{"compound": "PbTi2Ba3O9", "space_group": "P-3m1, no. 164", "system": "Ba(i)^{0}, supercell of 30 atoms", "method": "DD-RSH-CAM", "calculated largest gap near E_F [eV]": 3.521, "calculated energy gap between occupied and unoccupied states [eV]": 3.521}
{"compound": "ilmenite-type MgGeO3", "space_group": "R-3, no. 148", "system": "Au(Mg), 1 out of 8", "method": "DFT-PBEsol", "calculated largest gap near E_F [eV]": 1.478, "calculated energy gap between occupied and unoccupied states [eV]": 0.000, "expt.": "undoped MgGeO3 (Pbca): optical gap = 5.68 eV (polycrystal, 295 K, diffuse reflectance)"}
{"compound": "Al5In2AsSb6", "space_group": "Imm2, no. 44", "system": "O(i)^{0}, supercell of 28 atoms", "method": "DFT-HSE06", "calculated largest gap near E_F [eV]": 1.309, "calculated energy gap between occupied and unoccupied states [eV]": 1.309}
{"compound": "Al6P5As", "space_group": "C222, no. 21", "method": "DFT-HSE06", "calculated largest gap near E_F [eV]": 2.146, "calculated energy gap between occupied and unoccupied states [eV]": 2.146}
{"compound": "Al4GaIn3N8", "space_group": "Pm, no. 6", "system": "In(i)^{0}, supercell of 32 atoms", "method": "DD-r²SCANH", "calculated largest gap near E_F [eV]": 1.616, "calculated energy gap between occupied and unoccupied states [eV]": 0.000}
{"compound": "MgSnFeF6", "space_group": "C2", "method": "HSE03", "remark": "doubtful", "calculated largest gap near E_F [eV]": 3.441}
{"compound": "huntite-type Al3YbB4O12", "method": "DFT-r2SCAN", "remark": "4f levels left out", "calculated largest gap near E_F [eV]": 6.449, "calculated energy gap between occupied and unoccupied states [eV]": 6.449}
{"compound": "SnSi4C5", "space_group": "Cm, no. 8", "system": "Ge(Si) (site 1 of 4), 1 out of 12", "method": "HSE06@PBE", "calculated largest gap near E_F [eV]": 1.927, "calculated energy gap between occupied and unoccupied states [eV]": 1.927}
{"compound": "Al5In2P4As3", "space_group": "R3m, no. 160", "system": "P(Al)^{0} (site 1 of 5), supercell of 42 atoms", "method": "DFT-HSE06", "calculated largest gap near E_F [eV]": 0.722, "calculated energy gap between occupied and unoccupied states [eV]": 0.722}
{"compound": "α-PbO2-type TiO2", "system": "Mn(Ti), 1 out of 8", "method": "DSH", "calculated largest gap near E_F [eV]": 3.512, "calculated energy gap between occupied and unoccupied states [eV]": 3.512, "total spin moment per cell [μ_B]": 3, "largest local magnetic moment (spin contribution) [μ_B]": 2.967, "expt.": "TiO2 (Pbcn): band gap = 3.18 eV (powder, nanostructure, valence-loss EELS and UV-VIS diffuse reflectance)"}
{"compound": "Pb3O4", "space_group": "Pbam, no. 55", "method": "DD-RSH-CAM", "calculated largest gap near E_F [eV]": 2.607, "calculated energy gap between occupied and unoccupied states [eV]": 2.607, "expt.": "Pb3O4 (red lead, P42/mbc): band gap = 2.14 eV"}
{"compound": "Y2BaO4", "space_group": "Fd-3m, no. 227", "system": "Cs(Ba), 1 out of 8", "method": "DFT-r2SCAN", "calculated largest gap near E_F [eV]": 3.840, "calculated energy gap between occupied and unoccupied states [eV]": 0.000}